First-principles data

At the GFN1-xTB (tight binding) level, Al4PAs3 (Pmm2) (remark: without LO-TO splitting) shows a highest Γ-point phonon frequency of 404 cm⁻¹. At the GGA-PBEsol level, the Pt-Ag compound PtAg₃ (No. 221) (+2.25% biaxial strain in the (001) plane, other dimensions held) (remark: without LO-TO splitting) shows a highest Γ-point phonon frequency of 169 cm⁻¹. According to rev-vdW-DF2, moncheite (platinum ditelluride) (+2% biaxial strain in the (10-10) plane, other dimensions held) (remark: without LO-TO splitting) has a highest Γ-point phonon frequency of 161 cm⁻¹. Experiment gives SrC2 (I4/mmm) a highest zone-centre phonon of 1852 cm⁻¹ (Raman). At the MACE-MPA-0 (machine-learned potential) level, tetragonal strontium dicarbide (No. 139) (remark: without LO-TO splitting) shows a highest Γ-point phonon frequency of 1876 cm⁻¹. According to MACE-MPA-0 (machine-learned potential), the Cu-Ni-Sn compound Cu₂NiSn (No. 6) (remark: without LO-TO splitting) has a highest Γ-point phonon frequency of 209 cm⁻¹. According to SevenNet-l3i5 (machine-learned potential), Mg2ZrTiO6 (Amm2) (remark: without LO-TO splitting) has a highest Γ-point phonon frequency of 861 cm⁻¹. According to PET-OMat-S (machine-learned potential), Pb₅Si₃C₂ (No. 8) (remark: without LO-TO splitting) has a highest Γ-point phonon frequency of 1538 cm⁻¹. At the GGA-PBEsol level, rock-salt lanthanum monophosphide (remark: without LO-TO splitting) shows a highest Γ-point phonon frequency of 172 cm⁻¹. According to SevenNet-l3i5 (machine-learned potential), Pb2ZrRuO6 (Pmm2) (remark: without LO-TO splitting) has a highest Γ-point phonon frequency of 707 cm⁻¹. At the MACE-MPA-0 (machine-learned potential) level, the iron cobalt tungsten oxide FeCoW₂O₈ (No. 3) (remark: without LO-TO splitting) shows a highest Γ-point phonon frequency of 820 cm⁻¹. At the EAM (force field) level, the Ti-Cu compound TiCu (No. 166) (remark: doubtful: it relaxed to a cell whose proportions differ from the given one's by over 8%; without LO-TO splitting) shows a highest Γ-point phonon frequency of 283 cm⁻¹. At the EAM (force field) level, the Ta-Cu-Ni-Al compound Ta₂CuNiAl₈ (No. 123) (remark: without LO-TO splitting) shows a highest Γ-point phonon frequency of 298 cm⁻¹. When unstrained Cu2O (cuprite, Pn-3m) is measured, the highest zone-centre phonon is 605 cm⁻¹ (single crystal, infrared reflectance with Kramers-Kronig transformation). According to PET-OMAD-S+D3(BJ) (machine-learned potential), Cu2O (Pn-3m) (+4.5% biaxial strain in the (001) plane, other dimensions held) (remark: without LO-TO splitting) has a highest Γ-point phonon frequency of 589 cm⁻¹. At the GFN1-xTB (tight binding) level, In2PAs (P-4m2) (+2.25% biaxial strain in the (001) plane) (remark: without LO-TO splitting) shows a highest Γ-point phonon frequency of 320 cm⁻¹. According to GGA-PBE, the copper indium gallium oxide Cu₂InGaO₄ (No. 164) (+2.4% biaxial strain in the (10-10) plane, other dimensions held) (remark: without LO-TO splitting) has a highest Γ-point phonon frequency of 625 cm⁻¹. According to MACE-MPA-0 (machine-learned potential), Pt2Ru2GeSi3 (Pm) (remark: without LO-TO splitting) has a highest Γ-point phonon frequency of 374 cm⁻¹. At the SevenNet-0 (machine-learned potential) level, the Ir-Ni compound IrNi₃ (No. 166) (remark: without LO-TO splitting) shows a highest Γ-point phonon frequency of 286 cm⁻¹. At the GGA-PBEsol level, InBNP (No. 156) (at 8 GPa) (remark: without LO-TO splitting) shows a highest Γ-point phonon frequency of 973 cm⁻¹. According to GGA-PBEsol, a two-dimensional (2D) nanosheet of SrPbPBr (on the lattice of SrPbPI) (remark: without LO-TO splitting) has a highest Γ-point phonon frequency of 268 cm⁻¹. According to PBE+D3(BJ), 1T-platinum(IV) selenide (No. 164) (at 1 GPa) (remark: without LO-TO splitting) has a highest Γ-point phonon frequency of 218 cm⁻¹. According to GGA-PBEsol, a sheet of As2Se3 (+1.6% biaxial strain in its plane) (remark: without LO-TO splitting) has a highest Γ-point phonon frequency of 289 cm⁻¹. According to GGA-PBEsol, the indium gallium aluminum sulfide In₂GaAlS₆ (No. 187) (remark: without LO-TO splitting) has a highest Γ-point phonon frequency of 443 cm⁻¹. At the PBE+D3(BJ) level, stannous oxide (SnO) (No. 31) (-1% uniaxial strain along [001]) (remark: without LO-TO splitting) shows a highest Γ-point phonon frequency of 460 cm⁻¹. At the GGA-PBEsol level, B6P (R-3m) (+2% biaxial strain in the (10-10) plane, other dimensions held) (remark: without LO-TO splitting) shows a highest Γ-point phonon frequency of 1009 cm⁻¹. At the GGA-PBEsol level, Ge2SnSiO8 (Pmmm) (remark: without LO-TO splitting) shows a highest Γ-point phonon frequency of 882 cm⁻¹. As measured, ThO2 (Fm-3m) has a highest zone-centre phonon of 465.7 cm⁻¹ (Raman). At the GGA-PBEsol level, ThO2 (Fm-3m) (remark: without LO-TO splitting) shows a highest Γ-point phonon frequency of 451 cm⁻¹. According to PET-MAD-S 1.6 (machine-learned potential), ZrSi₅N₈ (No. 6) (remark: without LO-TO splitting) has a highest Γ-point phonon frequency of 1129 cm⁻¹. At the GGA-PBEsol level, Mn2SSe (R-3m) (+3% biaxial strain in the (0001) plane) (remark: without LO-TO splitting) shows a highest Γ-point phonon frequency of 239 cm⁻¹. At the GGA-PBEsol level, Si₅CGe₄ (No. 44) (+1.5% biaxial strain in the (001) plane) (remark: without LO-TO splitting) shows a highest Γ-point phonon frequency of 719 cm⁻¹. At the rev-vdW-DF2 level, 1T-HfSe2 (P-3m1) (remark: without LO-TO splitting) shows a highest Γ-point phonon frequency of 212 cm⁻¹. Experiment gives unstrained HfS2 (1T, P-3m1) a highest zone-centre phonon of 337.4 cm⁻¹ (single crystal, 300 K, Raman scattering). At the PBE+D3(BJ) level, 1T-hafnium disulphide (No. 164) (-1% biaxial strain in the (0001) plane) (remark: without LO-TO splitting) shows a highest Γ-point phonon frequency of 339 cm⁻¹. At the GGA-PBEsol level, matlockite (PbFCl) (at 2 GPa) (remark: without LO-TO splitting) shows a highest Γ-point phonon frequency of 298 cm⁻¹.